SnSi4C5 (space group P3m1), Si-site Ge (GeSi) (site 3 of 4), substituted fraction x = 1/12 by optB88-vdW => theoretical max. energy gap near EF 0.960 eV, theoretical energy gap between occupied and unoccupied states 0.960 eV
inverse spinel Mg2SnO4 (space group Imma) by HSE03 => theoretical max. energy gap near EF 3.965 eV, theoretical energy gap between occupied and unoccupied states 3.965 eV
Mo2SSe3 (space group P3m1), neutral native S interstitial (S_{i}), supercell of 24 atoms by hybrid DFT (HSE06) => theoretical max. energy gap near EF 0.731 eV, theoretical energy gap between occupied and unoccupied states 0.731 eV
Ge3Si5 (space group Pmm2) by DFT-PBE => theoretical max. energy gap near EF 0.401 eV, theoretical energy gap between occupied and unoccupied states 0.401 eV
Si5GeN8 (space group Pm), N-site C (CN) (site 2 of 8), substituted fraction x = 1/16 by mBJ (remark: doubtful) => theoretical max. energy gap near EF 2.442 eV
CdZn2Te3 (space group P3m1), Zn-site In (InZn) (site 1 of 2), substituted fraction x = 1/8 by HSE03 (remark: doubtful) => theoretical max. energy gap near EF 0.964 eV, net spin magnetic moment per cell 0.000 μB, maximum atom-resolved spin moment 0.000 μB
K2PtF6 (space group P-3m1), O substituting for F, 16.7% O by HSE06@PBE (remark: doubtful) => theoretical max. energy gap near EF 2.225 eV
Sb4S3Se3 (space group Pmc21) by PBE+D3(BJ) => theoretical max. energy gap near EF 0.869 eV, theoretical energy gap between occupied and unoccupied states 0.869 eV; vs experimental value: Sb4S3Se3 (alloy, Pnma): band gap = 1.33 eV (nanostructure, optical absorption)
Ba3Hf2SnO9 (space group P-3m1), O-site N (NO) (next to 2 Hf), substituted fraction x = 1/18 by DFT-PBEsol => theoretical max. energy gap near EF 3.047 eV, theoretical energy gap between occupied and unoccupied states 0.000 eV
Bi2Sb2SeTe5, Te-site I (ITe) (next to 1 Bi and 2 Sb) in a sheet, x_I = 20% by DFT-PBEsol => theoretical max. energy gap near EF 0.535 eV, theoretical energy gap between occupied and unoccupied states 0.000 eV
Na3LiAl4O8 (space group C2), neutral Al vacancy defect (VAl) (site 1 of 3), supercell of 32 atoms by hybrid DFT (HSE06) => theoretical max. energy gap near EF 3.347 eV, theoretical energy gap between occupied and unoccupied states 0.578 eV, net spin magnetic moment per cell 3 μB, maximum atom-resolved spin moment 0.638 μB
Tl3AsO4 (space group P63), As-site Si (SiAs), substituted fraction x = 1/4 by hybrid DFT (HSE06) => theoretical max. energy gap near EF 3.063 eV, theoretical energy gap between occupied and unoccupied states 0.127 eV, net spin magnetic moment per cell 0.995 μB, maximum atom-resolved spin moment 0.130 μB
HfTi3O8 (space group C222) by DFT-PBE => theoretical max. energy gap near EF 2.229 eV, theoretical energy gap between occupied and unoccupied states 2.229 eV
CuPt-ordered Ga2PAs, neutral As antisite on the Ga site (AsGa) (next to 3 As and 1 P), supercell of 28 atoms by HSE06@PBE => theoretical max. energy gap near EF 0.673 eV, theoretical energy gap between occupied and unoccupied states 0.499 eV; vs experimental value: undoped Ga2PAs (alloy, F-43m): band gap = 2.0 eV (300 K)
ThGa2 (space group I41/amd), Ga-site In (InGa), doped with 5% indium and biaxially strained by +1.6% in the (001) plane by PBE0 (remark: doubtful) => theoretical max. energy gap near EF 0.729 eV, theoretical energy gap between occupied and unoccupied states 0.729 eV; vs experimental value: undoped ThGa2 (Cc type, tetragonal, I41/amd): band gap = 0 eV (a metal, no gap)
Al3PAs2 (space group Cc) by DFT (r2SCAN) => theoretical max. energy gap near EF 1.804 eV, theoretical energy gap between occupied and unoccupied states 1.804 eV
InGa3N4 (space group P63mc) by r²SCAN+rVV10 => theoretical max. energy gap near EF 1.498 eV, theoretical energy gap between occupied and unoccupied states 1.498 eV; vs experimental value: InGa3N4 (alloy, P63mc): band gap = 2.55 eV (film, 105 nm, 295 K, optical transmission)
BSb (space group F-43m) by r²SCAN+D3(BJ)-ATM => theoretical max. energy gap near EF 0.849 eV, theoretical energy gap between occupied and unoccupied states 0.849 eV
YSc2InN4 (space group I-4m2) by DFT-PBE => theoretical max. energy gap near EF 0.780 eV, theoretical energy gap between occupied and unoccupied states 0.780 eV
Zr2N2ClBr, V substituting for Zr (site 1 of 2) in a sheet, 1 in 8 by PW91 => theoretical max. energy gap near EF 1.224 eV, theoretical energy gap between occupied and unoccupied states 0.000 eV
Ba2ZrSnO6 (space group P4/mmm), Ba-site Sc (ScBa), substituted fraction x = 1/6 by DFT (r2SCAN) => theoretical max. energy gap near EF 2.352 eV, theoretical energy gap between occupied and unoccupied states 0.000 eV; vs experimental value: undoped BaZr0.5Sn0.5O3 (alloy, Pm-3m): band gap = 4.2 eV (UV-vis diffuse reflectance at room temperature)
Ge5Si7 (space group P3m1), Si-site P (PSi) (site 4 of 7), substituted fraction x = 1/21 by DFT (r2SCAN) => theoretical max. energy gap near EF 0.380 eV, theoretical energy gap between occupied and unoccupied states 0.000 eV
Sr6AlGaN6 (space group P-6), neutral interstitial H (H_{i}), supercell of 28 atoms by PBE+D3(BJ) => theoretical max. energy gap near EF 0.427 eV, theoretical energy gap between occupied and unoccupied states 0.000 eV
Mo4S5Te3 (space group P3m1) by PBE0 => theoretical max. energy gap near EF 0.618 eV, theoretical energy gap between occupied and unoccupied states 0.618 eV